DFT results

zirconium disilicide (No. 63) / revPBE / bulk modulus K 122 GPa
B2CsNbO6 (No. 31) / r2SCAN+D4 / formation enthalpy -2.73 eV per atom
nickel tungstate (No. 13) / BEEF-vdW, with its ensemble's spread / formation enthalpy -1.69 eV per atom [experiment: formation enthalpy -1127 kJ/mol, or -1.947 eV/atom]
magnesium aluminate spinel / PBE / low-frequency dielectric constant 8.7 [experiment: static permittivity 8.2 (spinel, ceramic, at 1 MHz)]
Cu3Mg(OH)6Cl2 (P-3m1) / HSE06+D3 / calculated direct gap Eg^dir 4.03 eV
TmFeO3 (Pnma) / BLYP / cell volume per atom 11.5 Å³/atom [experiment: volume 11.10 Å³/atom (diffraction)]
B2CeCo3 (No. 191) / MS2 / cell volume per atom 10.9 Å³/atom [experiment: volume 11.23 Å³/atom (diffraction)]
CaIrO3 (Cmcm) / vdW-DF2 / unit-cell parameter a 3.258 Å / lattice parameter b 10.075 Å / cell parameter along the c axis 7.465 Å [experiment: a = 3.143, b = 9.857, c = 7.292 Å (on the paper's own axes)]